2H-SnS2 (space group P-3m1), on the r2SCAN+rVV10 structure by G0W0@r²SCAN => computed bandgap energy 2.64 eV; vs experiment: band gap 2.31 eV
B6ClK3O10 (space group R3m), on the r2SCAN structure by DFT-HSE06 => computed bandgap energy 6.92 eV
BaHgS2 (space group Pmc21), on the r2SCAN+rVV10 structure by G0W0@r²SCAN => computed bandgap energy 2.31 eV
LaPdBi (space group F-43m) by r²SCANh => computed bandgap energy 0.65 eV; vs experiment: band gap 0.05 eV (polycrystal, thermal activation of resistivity above room temperature)
AuI3Rb (space group C2/m), on the r2SCAN+rVV10 structure by QSGW with the vertex => computed bandgap energy 1.19 eV; vs experiment: band gap 1.11 eV (distorted double perovskite, monoclinic, powder absorption spectroscopy)
CsCl-type CsI, on the r2SCAN+rVV10 structure by DD-r²SCANH with spin-orbit coupling => computed bandgap energy 6.13 eV; vs experiment: band gap 6.1 eV (CsCl type, mostly low-temperature values)
lawsonite (CaAl2Si2O7(OH)2·H2O) (space group Cmcm) by DFT-HSE06 => computed bandgap energy 7.19 eV
orthorhombic CuGeO3 by HSEsol => computed bandgap energy 3.99 eV; vs experiment: optical gap 3.5 eV (roughly, at an unstated temperature, from the absorption edge)
Ga5Gd3O12 garnet by HSE06+D3 => computed bandgap energy 5.32 eV; vs experiment: band gap 5.7 eV (garnet, 298 K)
Ba3Se7Th (space group Imm2) by LAK => computed bandgap energy 1.51 eV
cubic Br4Ti by BEEF-vdW => computed bandgap energy 2.69 eV
SbSeI (space group Pnma) by B3LYP (remark: it relaxed far from the starting structure) => computed bandgap energy 2.49 eV; vs experiment: optical gap 1.7 eV (from a Tauc plot for direct transitions, at an unstated temperature, by diffuse reflectance, on a powder)
Cr2O12S3 (space group R-3) by DFT-r2SCAN => computed bandgap energy 2.91 eV
klockmannite CuSe (space group P63/mmc) by OFR2 => computed bandgap energy 0.00 eV
perovskite BaO3Sn by HSE06, corrected for spin-orbit coupling => computed bandgap energy 2.61 eV; vs experiment: band gap 2.99 eV (cubic perovskite, single crystal, 300 K, optical absorption)
foordite Nb2O6Sn by BLYP => computed bandgap energy 2.08 eV; vs experiment: band gap 2.4 eV
zinc-blende AsGa, on the r2SCAN structure by PBE0 => computed bandgap energy 1.93 eV; vs experiment: band gap 1.4 eV (cubic, 298 K)
cubic CaCl3Cs by DFT-HSE06 => computed bandgap energy 6.69 eV
YbTe (space group Fm-3m), on the r2SCAN+rVV10 structure by HSE06 with spin-orbit coupling => computed bandgap energy 0.61 eV; vs experiment: band gap 1.75 eV (upper end of a quoted experimental range)
calcium ferrite-type In2O4Sr, on the r2SCAN structure by DD-r²SCANH with spin-orbit coupling => computed bandgap energy 4.49 eV; vs experiment: band gap 3.67 eV (orthorhombic, powder, diffuse reflectance)
Bi4Pb7Se13 (space group C2/m) by vdW-DF3-opt2 => computed bandgap energy 0.49 eV; vs experiment: band gap 0.29 eV (monoclinic)
cubic N4Si3 by DFT-HSE06 => computed bandgap energy 4.79 eV; vs experiment: band gap 5.05 eV
NdN (space group Fm-3m) by PBE0 (remark: 4f levels left out) => computed bandgap energy 1.18 eV
orthorhombic Sb2Se3 (space group Pnma), on the r2SCAN+rVV10 structure by DFT-HSE06 => computed bandgap energy 1.40 eV; vs experiment: band gap 1.15 eV